Cd₂Cr₃IrS₈ (Pmma, #51) by HSE => computed Eg (direct) 2.19 eV
cubic antiperovskite Mg₃SbN by r²SCANh => computed Eg (direct) 1.77 eV, computed energy gap including spin-orbit interaction 1.53 eV, theoretical density 4.25 g/cm³ [observed: Mg3SbN (Pm-3m): smallest direct gap 1.3 eV (film, 295 K, optical absorption onset)]
In₃SbSe₆ (C2/m, #12) by r²SCAN+rVV10 => computed Eg (direct) 0.82 eV
lead(II) titanate (R3̄, #148) by HSE => computed Eg (direct) 4.17 eV, computed energy gap including spin-orbit interaction 3.42 eV, theoretical density 5.45 g/cm³, E_hull (compound itself excluded from the hull) -29 meV atom⁻¹ [observed: PbTiO3 (P4mm): density 7.9 g/cm³ (single crystal)]
FrAl₂SbTe₂ (P4̄m2, #115) by HSE => computed Eg (direct) 1.64 eV, computed energy gap including spin-orbit interaction 1.41 eV
zinc tin diphosphide (Pmc2₁, #26) by HSE => computed Eg (direct) 1.40 eV, computed energy gap including spin-orbit interaction 1.38 eV [observed: ZnSnP2 (chalcopyrite, I-42d): band gap 1.64 eV (photoelectrochemical measurement), band gap 1.45 eV (300 K, direct, undoped)]
Zn3Al6SiP4Se8 (I-42m) by HSE => computed Eg (direct) 2.56 eV, computed energy gap including spin-orbit interaction 2.49 eV
Li₂MgSnSe₄ (Pmn2₁, #31) by HSE => computed Eg (direct) 2.64 eV, computed energy gap including spin-orbit interaction 2.53 eV [observed: band gap 2.62 eV (orthorhombic diamond-like, powder, 300 K, UV-vis-NIR diffuse reflectance)]